Q: What does DFT (r2SCAN) give for Ga7P2Sb5 in Cm, No. 8?
A: The unit cell dimension a is 7.285 angstrom, the cell parameter along the b axis is 4.206 angstrom and the lattice constant c is 24.18 angstrom.

Q: What does DFT (r2SCAN) give for As substituting for S (site 1 of 3) in Ag2CdSiS4 in Pmn21 (1 in 16)?
A: The unit cell dimension a is 7.579 angstrom, the cell parameter along the b axis is 7.112 angstrom, the lattice constant c is 6.642 angstrom, the average nearest-neighbor distance at the doped site is 2.314 angstrom and the relative variation of the volume per atom is 0.598 %.

Task: estimate the hybrid DFT (HSE06) result for AlI4Tl in P21/c, No. 14.
Answer: unit cell dimension a 8.328 angstrom, cell parameter along the b axis 8.266 angstrom, lattice constant c 16.43 angstrom and cell angle beta (conventional cell) 95.25 deg

Q: What does DFT (r2SCAN) give for Ga7PAs2Sb4 in Imm2?
A: The unit cell dimension a is 4.182 angstrom, the cell parameter along the b axis is 4.182 angstrom and the lattice constant c is 41.17 angstrom.

Task: estimate the DFT (r2SCAN) result for gallium-site zinc (Zn_Ga) (next to 2 N) in As3Ga4N in Amm2, No. 38 (1 out of 16).
Answer: unit cell dimension a 3.803 angstrom, cell parameter along the b axis 7.659 angstrom, lattice constant c 10.75 angstrom, ⟨d⟩ from the doped site to its 2 NNs 2.367 angstrom and relative variation of the volume per atom -0.265 %

Task: estimate the DFT (r2SCAN) result for gallium-site manganese (Mn_Ga) (site 1 of 3) in Ga7Te10 in R32, No. 155 (1 out of 14).
Answer: unit cell dimension a 14.65 angstrom, lattice constant c 18.02 angstrom, ⟨d⟩ from the doped site to its 4 NNs 2.689 angstrom and relative variation of the volume per atom 0.697 %

Task: estimate the DFT (r2SCAN) result for Bi substituting for Ge in Ti2PtNiGe2 in P-4m2 (1 in 8).
Answer: unit cell dimension a 4.107 angstrom, lattice constant c 5.920 angstrom, ⟨d⟩ from the doped site to its 10 NNs 2.843 angstrom and relative variation of the volume per atom 2.786 %

Q: What does DFT (r2SCAN) give for Ca substituting for Mg in Mg2AuIn in P4/mmm (1 in 16)?
A: The unit cell dimension a is 3.276 angstrom, the lattice constant c is 7.651 angstrom, the ⟨d⟩ from the doped site to its 13 NNs is 3.187 angstrom and the relative variation of the volume per atom is 1.852 %.

Q: What does hybrid DFT (HSE06) give for oxygen-site hydrogen (H_O) (site 2 of 2) in BiO8V2Y in I-4m2, No. 119 (dopant: H, 4.17%)?
A: The unit cell dimension a is 7.237 angstrom, the lattice constant c is 6.343 angstrom, the average nearest-neighbor distance at the doped site is 1.729 angstrom and the relative variation of the volume per atom is 0.580 %.

Experiment gives As4Ba3Si2 (C2/c) a = 9.538, b = 17.425, c = 7.701 Å (structure determination, on the paper's own axes).
Q: What does hybrid DFT (HSE06) give for As4Ba3Si2 in C2/c, No. 15?
A: The unit cell dimension a is 9.606 angstrom, the cell parameter along the b axis is 17.56 angstrom, the lattice constant c is 7.766 angstrom, the density is 4.621 g/cc, the average nearest-neighbour interatomic distance is 2.676 angstrom and the cell angle beta (conventional cell) is 122.6 deg.

Task: estimate the DFT (r2SCAN) result for a sheet of TaSSe.
Answer: unit cell dimension a 3.405 angstrom and thickness d from the bottommost to the topmost atom 3.203 angstrom

Q: What does DFT (r2SCAN) give for P substituting for Te (next to 3 Cr and 1 Mn) in Cr3Mn3Te8 in R-3m (1 in 16)?
A: The unit cell dimension a is 8.091 angstrom, the lattice constant c is 19.87 angstrom, the ⟨d⟩ from the doped site to its 4 NNs is 2.478 angstrom and the relative variation of the volume per atom is -2.985 %.

Q: What does DFT (PBEsol) give for AgBr4ClPb2 in C2/m, No. 12?
A: The unit cell dimension a is 12.93 angstrom, the cell parameter along the b axis is 4.172 angstrom, the lattice constant c is 8.696 angstrom, the density is 6.755 g/cc, the average nearest-neighbour interatomic distance is 2.877 angstrom and the cell angle beta (conventional cell) is 113.2 deg.

Task: estimate the DFT (r2SCAN) result for tin-site platinum (Pt_Sn) in stannite Cu2S4SnZn (1 out of 4).
Answer: unit cell dimension a 5.416 angstrom, lattice constant c 10.62 angstrom, ⟨d⟩ from the doped site to its 4 NNs 2.324 angstrom and relative variation of the volume per atom -1.770 %

Q: What does DFT (PBEsol) give for Ni substituting for Pt in TiCoPtAl in R3m (1 in 8)?
A: The unit cell dimension a is 4.237 angstrom, the lattice constant c is 10.37 angstrom, the ⟨d⟩ from the doped site to its 8 NNs is 2.529 angstrom and the relative variation of the volume per atom is -1.290 %.

Q: What does r2SCAN+D3(BJ) give for BS2 in P21/c, No. 14?
A: The unit cell dimension a is 6.814 angstrom, the cell parameter along the b axis is 10.54 angstrom and the lattice constant c is 7.712 angstrom.

Task: estimate the DFT (r2SCAN) result for tin-site silicon (Si_Sn) in Ru2SnZr in Fm-3m, No. 225 (1 out of 8).
Answer: unit cell dimension a 6.404 angstrom, ⟨d⟩ from the doped site to its 8 NNs 2.700 angstrom and relative variation of the volume per atom -1.403 %

Task: estimate the r2SCAN+D3(BJ) result for selenium-site phosphorus (P_Se) (3-fold site) in antimonselite (Sb2Se3) (1 out of 24).
Answer: unit cell dimension a 12.11 angstrom, cell parameter along the b axis 3.965 angstrom, lattice constant c 11.40 angstrom, ⟨d⟩ from the doped site to its 3 NNs 2.594 angstrom and relative variation of the volume per atom -0.829 %

Task: estimate the DFT (r2SCAN) result for copper-site titanium (Ti_Cu) in chalcostibite CuS2Sb (1 out of 8).
Answer: unit cell dimension a 6.184 angstrom, cell parameter along the b axis 3.805 angstrom, lattice constant c 14.31 angstrom, ⟨d⟩ from the doped site to its 4 NNs 2.417 angstrom and relative variation of the volume per atom 0.198 %

Task: estimate the DFT (r2SCAN) result for zirconium-site hafnium (Hf_Zr) in Ga3ZnZr2 in R-3m, No. 166 (1 out of 8).
Answer: unit cell dimension a 5.254 angstrom, lattice constant c 12.63 angstrom, ⟨d⟩ from the doped site to its 16 NNs 3.091 angstrom and relative variation of the volume per atom -0.303 %

Q: What does DFT (r2SCAN) give for arsenic-site carbon (C_As) (8-fold site) in As4HfNi2Pd2TiZr in Pm, No. 6 (1 out of 16)?
A: The unit cell dimension a is 6.446 angstrom, the cell parameter along the b axis is 3.778 angstrom, the lattice constant c is 7.349 angstrom, the ⟨d⟩ from the doped site to its 8 NNs is 2.392 angstrom and the relative variation of the volume per atom is -1.425 %.

Q: What does DFT (r2SCAN) give for cobalt-site platinum (Pt_Co) in CoNi in I41/amd, No. 141 (1 out of 16)?
A: The unit cell dimension a is 3.574 angstrom, the lattice constant c is 6.768 angstrom, the ⟨d⟩ from the doped site to its 12 NNs is 2.533 angstrom and the relative variation of the volume per atom is 1.722 %.

Q: What does hybrid DFT (HSE06) give for cesium-site potassium (K_Cs) (next to 6 Br) in AgBr4Cs5 in I4/mmm, No. 139 (dopant: K, 20%)?
A: The unit cell dimension a is 5.183 angstrom, the lattice constant c is 36.50 angstrom, the ⟨d⟩ from the doped site to its 6 NNs is 3.575 angstrom and the relative variation of the volume per atom is -4.306 %.

When AgInS2 (I-42d) is measured, a = 5.88, c = 11.2 Å (chalcopyrite).
Task: estimate the DFT (r2SCAN) result for chalcopyrite AgInS2 in I-42d, No. 122.
Answer: unit cell dimension a 5.899 angstrom and lattice constant c 11.32 angstrom